crystal  symmetry  case  theory  remark  result  experiment
Bi5SbTe9  -  neutral Te vacancy (site 7 of 9) in a sheet, 30-atom cell, from the pure elements  PBEsol  -  defect formation energy 1.32 eV  -
W2SSe3  C2/m  sheet, 1 layer  HSE06@PBE  -  calculated energy gap 2.13 eV  -
BC8 Si(1 1 0) slab  -  14.1 Å film, hydrogen-capped  RPBE  -  electron affinity χ 4.21 eV  -
tetragonal GaPO4(1 0 0) slab  I-4, no. 82  9.9 Å film  PW91  -  calculated energy gap 3.32 eV  bulk GaPO4 (P3121): band gap = 7.1 eV
tetragonal V2CoNiSi2  P-4m2, no. 115  neutral Si_Ni center, 24-atom cell  PBE  -  average outward breathing displacement of the defect's nearest neighbours 0.023 angstrom; largest atomic shift in the host crystal 0.048 angstrom  -
Ba2BiSbO4Cl2  Amm2  neutral Ba vacancy (site 1 of 2), 30-atom cell, from the pure elements  r2SCAN  -  defect formation energy 8.70 eV  -
orthorhombic SnSi(1 0 0) slab  Pmma, no. 51  8.6 Å film, hydrogen-capped  PBE  -  electronic density of states near the Fermi level (within about 0.2 eV) 0.043 states/eV per atom; excess energy per unit surface area vs. the bulk and free H2 molecules 0.227 J/m^2  -
orthorhombic HfSnGeSiO8  Pmmm, no. 47  -  PBEsol  doubtful: the cell and its end members may not have kept one structure  E_mix (ref. HfGe2SiO8 and HfSn2SiO8, both Pmmm) 37.19 meV per atom  -
zinc blende GaBi(1 1 0) slab  F-43m, no. 216  11.2 Å film  r2SCAN  -  ionization potential (IP) 4.16 eV  -
B2O3  R-3c  sheet, 3 layers  rev-vdW-DF2  -  mh* (harmonic average over directions) 1.274 m0  -
rhombohedral LuRuS2(11-20) slab  R-3m, no. 166  5.8 Å film  PBE  -  work function Φ 3.93 eV  -
rhombohedral Hf2CO(10-10) slab  R-3m, no. 166  4.7 Å film  PBEsol  -  electronic density of states near the Fermi level (within about 0.2 eV) 0.469 states/eV per atom  -